According to r²SCAN, the (10-10) facet of Hf3O in R-3c has a surface energy of 2.13 J m-2.
According to r²SCAN, Ti6Ge5 in Ibam has a volume of 15.9 Å³ per atom. When it is measured, the volume is 16.00 Å³/atom (diffraction).
At the r²SCAN with spin-orbit coupling level, In2SnTe in I-42d shows a r2SCAN+SOC band gap of 0.00 eV.
According to r²SCAN, the (010) surface of Cs3SiTe3 in C2/m has a surface energy of 0.20 J m-2.
According to r²SCAN, BaTi5GaN2 in I4mm (remark: the magnetic order is undecided) has a maximum on-site magnetic moment of 0.51 μB, a J_s of 0.01 T, a magnitude of the spin polarization at the Fermi level of 1 % and a magnetic energy difference ΔE = E_other − E_FM (lowest-energy other order) of -3 meV per magnetic atom.
According to PBEsol, CrFeB2 in Pmc2_1 has a volume of 8.0 Å³ per atom.
According to r²SCAN+U, Mg2BeF6 in Pnma has a net magnetic moment μ of 0.00 μ_B/atom.
According to r²SCAN+rVV10, AgCuZnGeTe4 in I-4 has a net magnetic moment μ of 0.00 μ_B/atom.
At the r²SCAN level, the (010) surface of ZnGaAlAs2S in Imm2 shows an ionisation energy of 5.56 eV.
According to r²SCAN, Ba2LaAg2 in Pmma has a mass density of 5.69 g/cm^3, a ΔE vs. competing phases of 17 meV/atom, an E_coh of 2.95 eV atom⁻¹ and a density of states at the Fermi level of 0.85 per eV per atom.
At the r²SCAN level, VNi2Sn2 in P2_1/c shows a maximum on-site magnetic moment of 2.05 μB, a J_s of 0.00 T, a magnitude of the spin polarization at the Fermi level of 0.00 % and a magnetic energy difference ΔE = E_other − E_FM (lowest-energy other order) of -25 meV per magnetic atom.
At the HSE06 level, ordered K0.75Li0.25Ge in Pnma shows a calculated electronic band gap of 1.71 eV.